According to DFT-r2SCAN, CsCoS<sub>2</sub> [No. 15] has a highest magnetic moment on any atom of 2.26 Bohr magnetons, a μ<sub>0M</sub> of 0.06 T, a magnitude of the spin polarization at the Fermi level of 1 % and a magnetic energy difference ΔE = E<sub>other</sub> − E<sub>FM</sub> (lowest-energy other order) of -63 meV per magnetic atom.
According to DFT-PBE, URu2In [Pa-3, cubic] has an atomic volume of 20 Å^3/atom.
At the DFT-HSE06 level, LiBaSF [No. 63] shows a calculated minimum direct energy gap of 3.53 eV, a density of 4.17 g/cm3 and a formation energy with respect to competing phases of 77 meV per atom.
At the LAK level, Li6AlP3 [Imm2] shows an atomic volume of 15 Å^3/atom.
At the r2SCAN+U level, FeAl<sub>2</sub>BO<sub>6</sub> [No. 31] shows an atomic volume of 9 Å^3/atom.
According to DFT-PBE, RuOCl<sub>2</sub> [No. 65] has a net magnetic moment μ of 0.0 μ_B/atom.
According to vdW-DF-cx, PtSnBr<sub>6</sub> [No. 148] has a density of 5.74 g/cm3 and a formation energy with respect to competing phases of 55 meV per atom.
According to r2SCAN+rVV10, NaOH [No. 38] has a bulk modulus of 45 GPa.
Experiment gives FeTiO3 (R-3) a bulk modulus of 177 GPa (high-pressure X-ray diffraction). At the r2SCAN+U level, FeTiO<sub>3</sub> [No. 9] shows a bulk modulus of 180 GPa.
According to r2SCAN+rVV10, HfSiS<sub>3</sub> [No. 11] has a net magnetic moment μ of 0.0 μ_B/atom.
According to DFT-HSE06, Rb<sub>2</sub>Sc<sub>2</sub>SnSe<sub>5</sub> [No. 11] has a calculated minimum direct energy gap of 1.97 eV.
When Hg3Te2Br2 (cubic, I213) is measured, the band gap is 2.7 eV. According to DFT-HSE06, Hg<sub>3</sub>Te<sub>2</sub>Br<sub>2</sub> [No. 155] has a calculated band gap E<sub>g</sub> of 2.7 eV.
At the DFT-r2SCAN level, HfNb3BeB3 [Pmm2] shows a density of 8.47 g/cm3, a cohesive energy of 6.67 eV/atom and a density of states at the Fermi level of 0.40 per eV per atom.
At the DFT-HSE06 level, Li<sub>4</sub>Ca<sub>2</sub>CuN<sub>3</sub> [No. 65] shows a ΔE<sub>f</sub> of -0.5 eV/atom.
At the DFT-r2SCAN level, alumotantite (AlTaO<sub>4</sub>) shows a shear modulus of 143.1 GPa and a Young modulus of 363 GPa.
At the DFT-HSE06 level, K<sub>2</sub>Zn<sub>3</sub>SiAs<sub>4</sub> [No. 21] shows a calculated minimum direct energy gap of 0.95 eV, a density of 4.19 g/cm3 and a formation energy with respect to competing phases of 24 meV per atom.
At the DFT-r2SCAN level, chalcopyrite AgFeSe<sub>2</sub> shows a density of 5.56 g/cm3 and a cohesive energy of 3.47 eV/atom.
At the DFT-r2SCAN level, FeCo4Ge3 [Im-3m] shows a calculated band gap E<sub>g</sub> of 0.0 eV.
At the r2SCAN+rVV10 level, Zr<sub>2</sub>Te<sub>3</sub>Cl<sub>4</sub> [No. 8] shows a ΔE<sub>f</sub> of -1.5 eV/atom.
At the r2SCAN+U level, NaAgCuFeO<sub>4</sub> [No. 156] shows a highest magnetic moment on any atom of 4.00 Bohr magnetons, a μ<sub>0M</sub> of 0.39 T and a magnetic energy difference ΔE = E<sub>other</sub> − E<sub>FM</sub> (lowest-energy other order) of -5 meV per magnetic atom.
In the lab, CaSiF6 (phase not stated) shows a density of 2.66 g/cm³ (291 K). According to DFT-HSE06, calcium hexafluorosilicate [No. 148] has a calculated minimum direct energy gap of 9.73 eV and a density of 2.50 g/cm3.
At the DFT-PBE level, Zr<sub>2</sub>Ir<sub>6</sub>B [No. 225] shows a net magnetic moment μ of 0.0 μ_B/atom.
At the DFT-r2SCAN level, CaCd(SeO<sub>3</sub>)<sub>2</sub> [No. 14] shows a ΔE<sub>f</sub> of -1.6 eV/atom.
According to r2SCAN+U, ScZr<sub>2</sub>V<sub>2</sub>F<sub>15</sub> [No. 161] (remark: the magnetic order is undecided) has a highest magnetic moment on any atom of 2.25 Bohr magnetons, a μ<sub>0M</sub> of 0.00 T and a magnetic energy difference ΔE = E<sub>other</sub> − E<sub>FM</sub> (lowest-energy other order) of -1.6 meV per magnetic atom.
In experiments on BiSCl (Pnma), the formation enthalpy is -207.5 kJ/mol (powder, 298 K, decomposition pressure measurements). At the r2SCAN+rVV10 level, BiSCl [No. 11] shows a ΔE<sub>f</sub> of -0.8 eV/atom.
According to DFT-r2SCAN, Rb<sub>2</sub>TlReO<sub>6</sub> [No. 225] has a ΔE<sub>f</sub> of -1.6 eV/atom.
At the DFT-r2SCAN level, LaYCl<sub>6</sub> [No. 11] shows an atomic volume of 25 Å^3/atom.
According to DFT-PBE, FeCoB<sub>4</sub> [No. 11] has an atomic volume of 7 Å^3/atom.
At the DFT-PBE level, KLa(CO<sub>3</sub>)<sub>2</sub> [No. 26] shows an atomic volume of 14 Å^3/atom.
When BaAgBi (P63/mmc) is measured, the volume is 32.17 Å³/atom (293 K, diffraction). According to DFT-HSE06, BaAgBi [P63/mmc] has an atomic volume of 34 Å^3/atom.
At the DFT-PBE level, AlOBr [No. 29] shows a density of 2.98 g/cm3, a formation energy with respect to competing phases of -5 meV per atom and a cohesive energy of 4.80 eV/atom.
According to DFT-HSE06, K<sub>2</sub>BaSnTe<sub>4</sub> [No. 121] has a calculated band gap E<sub>g</sub> of 1.6 eV.